| compound | symmetry | system | functional | bulk elastic modulus [GPa] | measured |
|---|---|---|---|---|---|
| AlB2N2P | P3m1 | - | MACE-MPA-0 (machine-learned potential) | 207 | - |
| wurtzite ZnS | - | P = 2.5 GPa | DFT (PBEsol) | 90 | ZnS (P63mc) at ambient pressure: bulk modulus = 76 GPa (single crystal) |
| HfZrN2 | P4/nmm | - | DFT (PBEsol) | 276 | - |
| Cd2ZnS3 | Imm2 | - | DFT (PBEsol) | 67 | - |
| zinc-blende AlAs | - | - | DFT (PBEsol) | 72 | bulk modulus = 77 GPa (zincblende) |
| Ca3CdHg2 | P-3m1 | - | DFT (PBEsol) | 40 | - |
| vacancy-ordered double perovskite Cs2WCl6 | - | - | DFT (PBEsol) | 12 | - |
| IrRhCu6 | P-6m2 | - | MACE-MPA-0 (machine-learned potential) | 157 | - |
| rock-salt YSe | - | - | DFT (LDA) | 94 | bulk modulus = 82 GPa (powder, high-pressure energy-dispersive XRD) |
| chalcopyrite CuAlTe2 | - | - | PET-OMAD-S (machine-learned potential) | 56 | - |
| Rb2PbCl6 | Fm-3m | - | DFT (PBEsol) | 13 | - |
| TiCu | Pmma | - | DFT (PBEsol) | 141 | - |